Computed values

According to MS-B86bl, SrMg2InZn (space group I4mm) (on the lattice of SrMg2InSn) has an average DOS within approximately ±0.2 eV of the Fermi level of 0.622 states/eV per atom.
As measured, unstrained C (R-3m) has a volume of 8.74 Å³/atom (diffraction). At the r2SCAN+rVV10 level, rhombohedral graphite (C) (space group R-3m) (+2% uniaxial strain along [11-20]) shows an average volume per atom of 8.9 Å3/atom.
According to DFT-PBEsol, NbCd3 (space group Pm-3m, No. 221) (in the NbIr3 lattice) has an electron-phonon coupling strength λ of 0.095 and an electron mean free path (EMFP) at 300 K of 30.50 nm.
According to HLE16, Mg2SiTe4 (space group I-42m) has an average electronic part of the relative permittivity of 4.913 and a long-wavelength index of refraction (isotropic average) of 2.216.